β-Sr2SiO4 [P21/c], Rh substituting for Sr (17-fold site), 1 in 8 | BLYP (remark: doubtful) | computed largest gap near EF: 1.492 eV
BaAgIn6 [#123], Pd-for-Ag substitution, 1 in 4 | BLYP | DOS near EF (about ±0.4 eV): 0.349 states/eV per atom
Ga4P3Sb [I-42m], (100) surface, 14.0 Å film | DFT-HSE06 | ionization potential (IP): 4.77 eV
MgMn2Te4 [#141] | DFT-r2SCAN | DOS near EF (about ±0.4 eV): 0.381 states/eV per atom | spin polarisation of the electronic states near the Fermi level: 95.60 % | largest local magnetic moment (spin contribution): 4.248 Bohr magnetons
InAl6Sb7 [R3m] | PET-OMAD-S+D3(BJ) (machine-learned potential) | heat of formation: -0.02 eV per atom
AuGaSe2 [P42/m], I substituting for Se, 1 in 16 | DFT-HSE06 | lattice constant a: 6.520 angstrom | c-axis lattice parameter: 6.463 angstrom | average bond length at the dopant site (3 nearest neighbors): 2.820 angstrom | atomic volume change ΔΩ/Ω0: 0.571 %
Ti4C2SbP [#187], neutral P vacancy, 32-atom cell | DFT-r2SCAN | DOS near EF (about ±0.4 eV): 0.518 states/eV per atom
ScZr4N5 [I4/m], (110) surface, 10.1 Å film | r2SCAN+SOC | DOS near EF (about ±0.2 eV): 0.345 states/eV per atom
PtAu2Sn3 [#167], In-for-Sn substitution, 1 in 12 | SOGGA | DOS near EF (about ±0.4 eV): 0.395 states/eV per atom
Mg3BeTe4 [P-43m] | r2SCAN+rVV10 | atomic volume: 30.4 Å³ per atom
YNp3Sb4 [#221] | DFT-r2SCAN | net magnetic moment μ: 1.49 μB per atom
MoCo2Ni [#119], (100) surface plane, 3.5 Å film | EAM (force field) | surface energy σ: 2.01 J/m^2
TaRuCuPt3 [#160] | DFT-PBEsol | theoretical density: 17.20 g/cm3 | nearest-neighbor distance averaged over all atoms: 2.497 angstrom | lattice constant a: 5.198 angstrom | c-axis lattice parameter: 11.53 angstrom | average distance between Cu and its 6 nearest neighbours: 2.437 angstrom | average distance between Pt and its 6 nearest neighbours: 2.545 angstrom
wurtzite BeO | r2SCAN+rVV10 | computed largest gap near EF: 8.539 eV | computed HOMO-LUMO energy gap ΔEHL: 8.539 eV; vs measured: band gap = 10.6 eV (wurtzite)
BaMg3Ga2 [C2/m] | DFT-PBEsol | K0: 39 GPa
ScTaO4 [#88] | DD-RSH-CAM | computed energy band gap: 6.27 eV